Crystal	Space group	Theory	Result	experiment
rock-salt CaTe	Fm-3m	r²SCAN+D3	elastic tensor component C33 97.4 GPa; elastic tensor component C44 21.0 GPa; elastic tensor component C66 21.0 GPa	-
disodium sulfite (Na₂SO₃)	P3̄	rev-vdW-DF2	lattice parameter a 5.482 angstrom; c-axis lattice parameter 6.093 angstrom	a = 5.44, c = 6.13 Å (G3_2)
hexagonal close-packed thulium	-	revPBE+D3	effective isotropic shear modulus μ 33.3 GPa; Young's modulus (isotropic average) 80.9 GPa; Poisson's ratio (polycrystalline average) 0.213; elastic tensor component C11 92.1 GPa; elastic tensor component C12 27.3 GPa; elastic tensor component C13 21.7 GPa	shear modulus = 30.5 GPa (CRC handbook value), Young's modulus = 75.5 GPa (hcp), Poisson's ratio = 0.213 (298 K), C11 = 92.5 GPa (ultrasonic velocities at room temperature), C12 = 33.5 GPa (ultrasonic velocities at room temperature)
Bi₁₂GeO₂₀	I23	MS2	elastic tensor component C33 125 GPa; elastic tensor component C44 26.6 GPa; elastic tensor component C66 26.6 GPa	C44 = 25.5 GPa (cubic, single crystal)